Calculated properties

## YbSbO₃ in R3̄
HSE06 results
computed E_g^dir: 3.29 eV

## bowieite (Rh₂S₃), at the r2SCAN geometry
G0W0@r2SCAN, plus r2SCAN's shift by spin-orbit coupling results
computed E_g^dir: 0.76 eV
experiment: band gap 0.8 eV (300 K, thermal activation)

## ZnNiPt₂O₆ in Cmmm
GW (G0W0@r2SCAN) results
computed E_g^dir: 1.52 eV
quasiparticle renormalization factor Z at the VBM: 0.64
quasiparticle residue at the bottom of the conduction band: 0.71
computed E_g (with SOC): 1.51 eV
computed E_g^dir (with SOC): 1.51 eV

## AgGaSeS in I2₁2₁2₁
GW (G0W0@r2SCAN) results
computed E_g^dir: 2.14 eV
computed E_g (with SOC): 2.12 eV
computed E_g^dir (with SOC): 2.12 eV
experiment: AgGaSeS (alloy, I-42d): band gap 2.33 eV (nanostructure, UV-vis absorption edge extrapolation)

## BaCeAgSeS₂ in Cmcm
HSE06 results
computed E_g^dir: 2.71 eV

## wurtz-stannite Ag₂CdSnS₄
GW (G0W0@r2SCAN) results
computed E_g^dir: 1.63 eV
computed E_g (with SOC): 1.62 eV
computed E_g^dir (with SOC): 1.62 eV

## Rb₂ScNpS₄ in P2/m
HSE06 results
computed E_g^dir: 1.26 eV

## chalcopyrite AgInTe₂, at the r2SCAN+rVV10 geometry
G0W0@PBE results
computed E_g^dir: 0.81 eV
experiment: smallest direct gap 1.12 eV (300 K, absorption)

## Ca2HfTiO6 in P21/c
GW (G0W0@r2SCAN) results
computed E_g^dir: 4.98 eV
computed E_g (with SOC): 4.96 eV
computed E_g^dir (with SOC): 4.96 eV

## Ti₃O₅(OH)₂ in C2/m, at the r2SCAN+rVV10 geometry
evGW0 results
computed E_g^dir: 5.57 eV
experiment: Ti3O5(OH)2 (layered trititanate, C2/m): band gap 3.65 eV (nanostructure, UV-vis diffuse reflectance)

## wurtzite-stannite Cu2HgGeS4 in Pmn21
GW (G0W0@r2SCAN) results
computed E_g^dir: 1.01 eV
computed E_g (with SOC): 1.00 eV
computed E_g^dir (with SOC): 1.00 eV
experiment: band gap 1.6 eV (high-temperature orthorhombic)

## Sm₂Ti₂O₅S₂ in I4/mmm, at the r2SCAN geometry
G0W0@HSE06 results
remark: 4f levels left out
computed E_g^dir: 2.50 eV
experiment: band gap 2.0 eV